First-principles data

Experimentally, NiFe (P4/mmm) has a volume of 11.49 Å³/atom (diffraction). Calculations on L10 NiFe with PBEsol yield a V/N of 11 Å^3/atom.

In the lab, unstrained La4Se3O4 (Amm2) shows a volume of 21.02 Å³/atom (298 K, diffraction). Calculations on orthorhombic La<sub>4</sub>Se<sub>3</sub>O<sub>4</sub> (Amm2, #38) (-0.8% biaxial strain in the (010) plane) with PBEsol yield a V/N of 20 Å^3/atom.

Calculations on Pb3SnS4 (Amm2) with PBEsol (remark: doubtful) yield an average ε<sub>∞</sub> of 17.09 and a long-wavelength refractive index n<sub>∞</sub> averaged over polarisation directions of 4.134.

With HSE06, we obtain for Cs2SrPb2Se4 (C2/m) (-1.5% biaxial strain in the (001) plane) a calculated minimum direct band gap of 1.704 eV, a strain energy of 2.140 meV/atom and a ⟨σ<sub>∥</sub>⟩ (tension positive) of -0.627 GPa.

Calculations on triclinic Lu<sub>3</sub>CuO<sub>6</sub> (P-1, #2) with r2SCAN yield a formation enthalpy of -3.1 eV/atom.

Calculations on CdInPS (R3m) (-2.4% uniaxial strain along [0001]) with HSE06 yield a calculated band-gap energy of 1.7 eV.

With r2SCAN, we obtain for hexagonal SrPdCd<sub>4</sub> (P-6m2, #187) (on the lattice of SrPdAg4) an avg. NN distance r<sub>NN</sub> of 2.855 angstrom and an average distance from the Cd site to its first coordination shell of 2.809 angstrom.

Calculations on orthorhombic RbKGaF<sub>5</sub> (Pmmm, #47) with PBEsol yield a static dielectric constant κ of 7.

With LDA, we obtain for cubic La<sub>3</sub>GaO (Pm-3m, #221) a wavenumber of the lowest-lying optical phonon at the Brillouin zone centre (negative if imaginary) of 80.03 1/cm.

With r2SCAN, we obtain for trigonal In<sub>2</sub>SnSTe<sub>2</sub> (P3m1, #156) a wavenumber of the lowest-lying optical phonon at the Brillouin zone centre (negative if imaginary) of 40.67 1/cm.

With r2SCAN, we obtain for monoclinic HgZn<sub>4</sub>SeTe<sub>4</sub> (Cm, #8) (+1.5% biaxial strain in the (001) plane, other dimensions held) a strain energy of 4.271 meV/atom and a ⟨σ<sub>∥</sub>⟩ (tension positive) of 1.547 GPa.

Calculations on hexagonal NaLuO<sub>2</sub> (P6<sub>3</sub>/mmc, #194) (at 6 GPa) with SCAN yield a V/N of 12 Å^3/atom.

With PBEsol, we obtain for orthorhombic HgZn<sub>3</sub>SeTe<sub>3</sub> (Pmm2, #25) a formation enthalpy of -0.4 eV/atom.

With PET-OMat-S+D3(BJ) (machine-learned potential), we obtain for LiTaO2 (P63/mmc) a V/N of 9 Å^3/atom.

With MACE-MPA-0 (machine-learned potential), we obtain for rhombohedral InSbO<sub>2</sub> (R-3m, #166) (remark: without LO-TO splitting) a highest Γ-point phonon frequency of 475 1/cm.

Calculations on tetragonal Nb<sub>5</sub>Mo<sub>3</sub> (P4/mmm, #123) with PBEsol (remark: without LO-TO splitting) yield a highest Γ-point phonon frequency of 255 1/cm.

Calculations on trigonal VReP<sub>2</sub> (P-3m1, #164) with SevenNet-l3i5 (machine-learned potential) yield a V/N of 13 Å^3/atom.

Calculations on In3GaS6 (R3) with r2SCAN (remark: without LO-TO splitting) yield a highest Γ-point phonon frequency of 348 1/cm.

As measured, Bi2O3 (P21/c) at ambient pressure has a volume of 16.51 Å³/atom (diffraction). Calculations on α-bismuth trioxide (at 15 GPa) with r2SCAN yield a V/N of 14 Å^3/atom.

With PET-MAD-S 1.6 (machine-learned potential), we obtain for orthorhombic BePbS<sub>2</sub> (Pmc2<sub>1</sub>, #26) a formation enthalpy of -0.8 eV/atom.

With r2SCAN+rVV10, we obtain for monoclinic SiSTe (P2<sub>1</sub>/c, #14) a formation enthalpy of -0.4 eV/atom.

With PET-OMat-S+D3(BJ) (machine-learned potential), we obtain for monoclinic ordered BBr<sub>0.5</sub>I<sub>2.5</sub> (Pm, #6) (at 2 GPa) a wavenumber of the lowest-lying optical phonon at the Brillouin zone centre (negative if imaginary) of 33.37 1/cm.

With PET-MAD-S 1.6 (machine-learned potential), we obtain for TiTaHfRu3 (P3m1) a compression modulus of 163 GPa.

Calculations on rhombohedral Cs<sub>5</sub>H<sub>4</sub>F (R-3m, #166) with HSE06 yield a calculated band-gap energy of 3.5 eV.

Experiment gives CaSe (Fm-3m) a band gap of 3.85 eV. Calculations on hexagonal CaSe (calcium monoselenide) (P6<sub>3</sub>/mmc, #194) with DD-r2SCANH yield a calculated band-gap energy of 3.9 eV.

Calculations on cubic Na<sub>4</sub>Ta<sub>3</sub>NbO<sub>12</sub> (Im-3m, #229) with r2SCAN yield a formation enthalpy of -2.8 eV/atom.

Calculations on monoclinic NbWMoC<sub>3</sub> (Cm, #8) with PET-OMAD-S (machine-learned potential) yield a formation enthalpy of -0.3 eV/atom.

With PBEsol, we obtain for cubic MoZn<sub>4</sub> (Im-3m, #229) a calculated band-gap energy of 0.0 eV.

Calculations on tetragonal SrMg<sub>2</sub>La (P4/mmm, #123) with BLYP yield a DOS within ~0.2 eV of E<sub>F</sub> of 0.885 states/eV per atom, a direction-averaged Drude plasma frequency of 3.076 eV, an intraband plasma frequency ω<sub>p</sub> (E ∥ ab) of 3.389 eV, a c-axis Drude plasma frequency of 2.325 eV, an orientationally averaged ρλ figure of merit of 20.76 10⁻¹⁶ Ω m² and a ρλ figure of merit for basal-plane transport of 17.45 10⁻¹⁶ Ω m².

With AM05, we obtain for MgCd2WO6 (R3) (remark: doubtful: it includes the strain energy of another functional's geometry) a formation enthalpy of -1.9 eV/atom.

Calculations on Ge3Sn (R-3m) with r2SCAN yield a density ρ of 5.409 g/cc, an avg. NN distance r<sub>NN</sub> of 2.494 angstrom, a lattice parameter a of 4.179 angstrom, a unit cell dimension c of 40.99 angstrom and a ⟨d<sub>NN</sub>⟩ (Sn site, 4-fold coordination) of 2.656 angstrom.

With PET-MAD-S 1.6+D3(BJ) (machine-learned potential), we obtain for In2Ga3Sb5 (I-4m2) a formation enthalpy of -0.2 eV/atom.